First-principles data

ordered Ge0.75Si0.25 [No. 51] by DFT-PBEsol → volume per atom 22.0 Å3/atom
C6H4BClF3AsO2 [No. 15] by r²SCAN+D3(BJ) → formation enthalpy -0.74 eV atom⁻¹
CI3F3Si [C2/m] by HSE06+D3 → D_calc 3.171 g/cm³, mean nearest-neighbor separation 1.823 angstrom, unit-cell edge length a 12.68 angstrom, lattice constant b 10.90 angstrom, lattice parameter c 7.344 angstrom, angle between the a and c axes of the conventional cell 99.69 °
C48H20Cl4 [No. 2], at 2 GPa by PET-MAD-S 1.6+D3(BJ) (machine-learned potential) → volume per atom 9.3 Å3/atom [experimental value: C48H20Cl4 (P-1) at ambient pressure: volume 10.75 Å³/atom (200 K, diffraction)]
CaY2O4 [No. 227] by DFT-r2SCAN → computed minimum direct band gap 4.917 eV
ilmenite-type ZnSnO3 [No. 148], +0.5% uniaxial strain along [0001] by DFT-PBEsol → electron band mass 0.19 mₑ
TaTiCo2 [No. 47], Pmmm order by SOGGA → net spin moment 0.50 Bohr magnetons per atom
CaF2 [Fm-3m], +1% uniaxial strain along [111] by WC → directionally averaged hole effective mass (harmonic mean) 1.963 mₑ
Pd3Cu3Au2 [Cmmm], -1% biaxial strain in the (001) plane by DFT-PBEsol → average DOS within approximately ±0.2 eV of the Fermi level 0.459 states/eV per atom, energy relative to the unstrained structure 1.532 meV per atom, average in-plane normal stress (+ tensile, − compressive) -1.825 GPa
C5H4O3 [No. 14] by rVV10 (remark: doubtful) → directionally averaged hole effective mass (harmonic mean) 9.136 mₑ
Hf6PtSn [No. 147] by DFT-PBEsol → average DOS within approximately ±0.4 eV of the Fermi level 0.831 states/eV per atom
SrBi2O4 [No. 12], -1% biaxial strain in the (100) plane by r²SCAN+D3(BJ) → volume per atom 17.6 Å3/atom